{"compound": "L12 CoNi3", "space_group": "Pm-3m, #221", "measured": "CoNi3 (Fm-3m): ordered moment = 1.9 μB (for Co, neutron diffraction)", "method": "DFT (LDA)", "density of states within about 0.2 eV of the Fermi energy [states/eV per atom]": 1.528, "average Fermi velocity [10⁵ m/s]": 2.332, "spin polarization around the Fermi energy [%]": -78.09, "maximum local spin moment [μ_B]": 1.644}
{"compound": "orthorhombic TiTaGe2", "space_group": "Pmm2, #25", "method": "DFT-PBEsol", "density of states within about 0.2 eV of the Fermi energy [states/eV per atom]": 0.451, "average Fermi velocity [10⁵ m/s]": 5.715}
{"compound": "orthorhombic TiNiGe2", "space_group": "Pmn21, #31", "system": "-0.75% isotropic strain within the (001) plane", "method": "DFT-PBEsol", "density of states within about 0.2 eV of the Fermi energy [states/eV per atom]": 0.420, "energy difference ΔE with respect to the unstrained lattice [meV per atom]": 1.398, "average in-plane normal stress (+ tensile, − compressive) [GPa]": -2.000}
{"compound": "hexagonal Zr3Fe4Sb2", "space_group": "P-62m, #189", "system": "+1.5% strain applied along the [11-20] axis", "method": "SCAN", "remark": "doubtful: the average over energy may be far from the value at the Fermi level itself, and can even change the other way", "density of states within about 0.2 eV of the Fermi energy [states/eV per atom]": 0.752}
{"compound": "Laves phase KBi2", "system": "+2.4% isotropic strain within the (001) plane", "method": "rSCAN", "remark": "doubtful", "density of states within about 0.2 eV of the Fermi energy [states/eV per atom]": 0.583}
{"compound": "TiAu", "space_group": "Pm-3m", "system": "on the lattice of TiPd", "measured": "TiAu (Pmma): ordered moment = 0.15 μB (for Ti, at 2 K, by neutron diffraction, on a polycrystal)", "method": "DFT-r2SCAN", "density of states within about 0.2 eV of the Fermi energy [states/eV per atom]": 0.695, "average Fermi velocity [10⁵ m/s]": 3.757, "spin polarization around the Fermi energy [%]": 12.76, "maximum local spin moment [μ_B]": 0.678}
{"compound": "hexagonal PdGe (palladium monogermanide)", "space_group": "P63/mmc, #194", "method": "DFT-PBE", "density of states within about 0.2 eV of the Fermi energy [states/eV per atom]": 0.553}
{"compound": "monoclinic Ga3Ge", "space_group": "C2/m, #12", "method": "DFT-PBE", "density of states within about 0.2 eV of the Fermi energy [states/eV per atom]": 0.412}
{"compound": "tetragonal Y2FeAlO6", "space_group": "P4/mmm, #123", "method": "DFT-PBE", "density of states within about 0.2 eV of the Fermi energy [states/eV per atom]": 0.250, "spin polarization around the Fermi energy [%]": -59.30}
{"compound": "hexagonal MnBi (manganese bismuthide)", "space_group": "P63/mmc, #194", "system": "under 3 GPa", "measured": "MnBi (NiAs type, P63/mmc) at ambient pressure: ordered moment = 3.95 μB (for Mn, neutron diffraction)", "method": "revTPSS", "density of states within about 0.2 eV of the Fermi energy [states/eV per atom]": 0.437, "average Fermi velocity [10⁵ m/s]": 6.157, "spin polarization around the Fermi energy [%]": 9.68, "maximum local spin moment [μ_B]": 3.408}
{"compound": "orthorhombic ordered Ta0.4Nb0.6C", "space_group": "Amm2, #38", "method": "DFT-r2SCAN", "density of states within about 0.2 eV of the Fermi energy [states/eV per atom]": 0.788}
{"compound": "L12 Co3Pt", "system": "under 10 GPa", "method": "DFT-PBEsol", "density of states within about 0.2 eV of the Fermi energy [states/eV per atom]": 1.214, "average Fermi velocity [10⁵ m/s]": 3.362, "spin polarization around the Fermi energy [%]": -56.00, "maximum local spin moment [μ_B]": 1.674}
{"compound": "rhombohedral NaVSe2", "space_group": "R-3m, #166", "method": "DFT-PBE", "density of states within about 0.2 eV of the Fermi energy [states/eV per atom]": 1.086, "average Fermi velocity [10⁵ m/s]": 0.915, "spin polarization around the Fermi energy [%]": 100, "maximum local spin moment [μ_B]": 2.470}
{"compound": "tetragonal ordered CdSe0.5Te0.5", "space_group": "P4/mmm, #123", "method": "DFT-PBEsol", "density of states within about 0.2 eV of the Fermi energy [states/eV per atom]": 0.370, "average Fermi velocity [10⁵ m/s]": 4.848}
{"compound": "orthorhombic ordered RuGe0.5Si0.5", "space_group": "Pmn21, #31", "method": "DFT-r2SCAN", "density of states within about 0.2 eV of the Fermi energy [states/eV per atom]": 0.714}
{"compound": "ZrTi2Zn2Sn2", "space_group": "Fmmm", "system": "-3% biaxial strain in the (010) plane", "method": "AM05", "remark": "doubtful: the average over energy may be far from the value at the Fermi level itself, and can even change the other way", "density of states within about 0.2 eV of the Fermi energy [states/eV per atom]": 0.701}
{"compound": "orthorhombic IrAuAg2", "space_group": "Pmm2, #25", "method": "DFT-PBEsol", "density of states within about 0.2 eV of the Fermi energy [states/eV per atom]": 0.694}
{"compound": "monoclinic PtNi3Si4", "space_group": "Pm, #6", "method": "DFT-PBEsol", "density of states within about 0.2 eV of the Fermi energy [states/eV per atom]": 0.266}
{"compound": "tetragonal La2TiVO6", "space_group": "P4/mmm, #123", "method": "DFT-PBE", "density of states within about 0.2 eV of the Fermi energy [states/eV per atom]": 0.467, "spin polarization around the Fermi energy [%]": 24.74, "maximum local spin moment [μ_B]": 1.500}
{"compound": "trigonal Ga3AlN3P", "space_group": "P3m1, #156", "method": "DFT (LDA)", "density of states within about 0.2 eV of the Fermi energy [states/eV per atom]": 0.054}
{"compound": "Li2Co3Ni3C2", "space_group": "P-4m2", "method": "DFT-r2SCAN", "density of states within about 0.2 eV of the Fermi energy [states/eV per atom]": 0.673, "spin polarization around the Fermi energy [%]": -13.87, "maximum local spin moment [μ_B]": 1.489}
{"compound": "trigonal V2TiC3", "space_group": "P-3m1, #164", "system": "lattice fixed to that of Ta2TiC3", "method": "revPBE", "density of states within about 0.2 eV of the Fermi energy [states/eV per atom]": 0.516}
{"compound": "orthorhombic Sr2Cu3O5", "space_group": "Immm, #71", "method": "PBE+D3", "density of states within about 0.2 eV of the Fermi energy [states/eV per atom]": 0.392}
{"compound": "NbMoSe2Te2", "system": "two-dimensional structure, -3% in-plane biaxial strain", "method": "r2SCAN+rVV10", "density of states within about 0.2 eV of the Fermi energy [states/eV per atom]": 0.358}
{"compound": "orthorhombic HfNbO4", "space_group": "Cmmm, #65", "method": "AM05", "density of states within about 0.2 eV of the Fermi energy [states/eV per atom]": 0.510}
{"compound": "HfTaSSe3", "system": "sheet", "method": "DFT-PBEsol", "density of states within about 0.2 eV of the Fermi energy [states/eV per atom]": 0.330}
{"compound": "monoclinic Ru5Ni2Pt", "space_group": "Pm, #6", "system": "under 6 GPa", "method": "PW91", "density of states within about 0.2 eV of the Fermi energy [states/eV per atom]": 1.281}
{"compound": "PdCo2Pt3Ni2", "space_group": "P4mm", "method": "DFT-PBE", "density of states within about 0.2 eV of the Fermi energy [states/eV per atom]": 1.238, "spin polarization around the Fermi energy [%]": -61.50, "maximum local spin moment [μ_B]": 1.945}
{"compound": "hexagonal ordered Hf0.5Zr0.5", "space_group": "P-6m2, #187", "method": "DFT-PBEsol", "density of states within about 0.2 eV of the Fermi energy [states/eV per atom]": 0.905, "average Fermi velocity [10⁵ m/s]": 3.045}
{"compound": "orthorhombic HfNbTi2Si4", "space_group": "Pmmm, #47", "system": "under 2.5 GPa", "method": "DFT-PBE", "density of states within about 0.2 eV of the Fermi energy [states/eV per atom]": 0.567}
{"compound": "hexagonal ReRu3", "space_group": "P63/mmc, #194", "system": "+1.5% isotropic strain within the (10-10) plane", "method": "revPBE", "density of states within about 0.2 eV of the Fermi energy [states/eV per atom]": 0.719}
{"compound": "tetragonal NiW", "space_group": "P4/mmm, #123", "system": "+2.4% [100]/[001] shear strain", "method": "DFT-PBEsol", "density of states within about 0.2 eV of the Fermi energy [states/eV per atom]": 0.918, "energy difference ΔE with respect to the unstrained lattice [meV per atom]": 3.961, "shear stress τ [GPa]": 4.067}